Computed values

rock-salt yttrium arsenide by AM05 → density of states within about 0.2 eV of the Fermi level 0.117 states/eV per atom, Drude plasma energy (mean over directions) 2.560 eV, resistivity times mean free path, ρλ (mean over directions) 54.88 10⁻¹⁶ Ω m²
hexagonal ScTlS2 (No. 194), sheared by +5.4% between the [0001] and [1-100] axes by DFT (r2SCAN) → calculated smallest direct gap 1.954 eV
tetragonal CdCoO3 (No. 123), at 4 GPa by DFT-PBE → net moment 0.46 μB per atom
tetragonal In2AlN3 (No. 119), using the Ga2AlN3 cell parameters by MACE-MPA-0 (machine-learned potential) → elastic constant C44 45.77 GPa
orthorhombic ordered Sn0.25Si0.75 (No. 42), uniaxial [001] strain of +1% by DFT-PBEsol → longest distance from Sn to its first shell of neighbours 2.624 Å, mean transverse strain -0.319 %
kochkarite (PbBi4Te7), uniaxial [11-20] strain of +1.6% by PBE+D3(BJ) → hole mass (harmonic mean over directions) 0.076 m_e
rhombohedral GaAlPSb (No. 160) by DFT-PBE → density of states within about 0.2 eV of the Fermi level 0.039 states/eV per atom
hexagonal Cs2Te (caesium telluride) (No. 194) by GW (G₀W₀@PBE) → calculated band gap 3.17 eV [experiment: Cs2Te (Pnma): band gap 3.3 eV]
tetragonal Fe2PtPd9 (No. 123) by WC → density of states within about 0.4 eV of the Fermi level 1.025 states/eV per atom, spin polarisation near the Fermi level -24.57 %, largest spin moment on one atom 3.192 μB
orthorhombic CoPt2Si6 (No. 71) by DFT (LDA) → volume 14.5 Å³ per atom
hexagonal LaPt3B (No. 191), (0001)-plane biaxial strain: +1.6%, cell clamped out of plane by DFT (r2SCAN) → mean distance to the nearest neighbour 2.436 Å, shortest distance from Pt to its first shell of neighbours 2.231 Å, longest distance from Pt to its first shell of neighbours 2.231 Å
C14 ScFe2 (No. 194), (0001)-plane biaxial strain: +2% by PET-OMat-S (machine-learned potential) → energy relative to the unstrained cell 6.435 meV/atom, mean in-plane stress, positive in tension 3.689 GPa
monoclinic ZrPtSe4 (No. 10) by DFT (LDA) (remark: doubtful: it includes the strain energy of another functional's geometry) → energy of formation -0.76 eV per atom
orthorhombic ZrTa2TiSi4 (No. 25) by PET-OMAD-S (machine-learned potential) (remark: doubtful: it relaxed to a cell whose proportions differ from the given one's by over 8%) → volume 15.9 Å³ per atom
tetragonal TiTaNb2N4 (No. 123) by PET-OMat-S (machine-learned potential) → shear modulus (Hill average) 97.46 GPa, Young's modulus (Hill average) 263.1 GPa, elastic constant C11 422.2 GPa, elastic constant C12 303.3 GPa, elastic constant C13 146.8 GPa, elastic constant C33 587.2 GPa
GeSc2Se4, atomically thin sheet, +1.5% in-plane biaxial strain by rev-vdW-DF2 (remark: doubtful: the gap is so narrow that the bands may be crossed or inverted) → calculated smallest direct gap 0.533 eV
InAl3O6 (R3), -0.75% biaxial strain in the (10-10) plane by PET-MAD-S 1.6+D3(BJ) (machine-learned potential) → energy relative to the unstrained cell 1.403 meV/atom, mean in-plane stress, positive in tension -3.244 GPa
cubic Sr2HfPbO6 (No. 225) by revPBE → energy of formation -2.34 eV per atom
Ba3HfZr2O9 (Cmmm), +3% biaxial strain in the (001) plane, other dimensions held by DFT-PBE (remark: doubtful) → hole mass (harmonic mean over directions) 1.222 m_e
monoclinic ZrW4Ti3Si8 (No. 6), uniaxial [100] strain of -0.75% by DFT-PBE → density of states within about 0.4 eV of the Fermi level 0.610 states/eV per atom, largest spin moment on one atom 0.000 μB, energy relative to the unstrained cell 0.390 meV/atom, uniaxial stress, positive in tension -1.281 GPa
tetragonal ordered Ge0.5Si0.5O2 (No. 82), (110)-plane biaxial strain: +2.4% by DFT-PBEsol → mean electron mass 0.56 electron masses
tetragonal Ca2TiZrO6 (No. 123), at 4 GPa by DFT (r2SCAN) (remark: doubtful) → hole mass (harmonic mean over directions) 1.306 m_e
BaBiO2Cl (Cmcm) by PBE+D4 → hole mass (harmonic mean over directions) 2.551 m_e
rock-salt zinc(II) oxide (No. 225) by DFT-PBE → volume 10.2 Å³ per atom [experiment: ZnO (P63mc): volume 11.80 Å³/atom (diffraction)]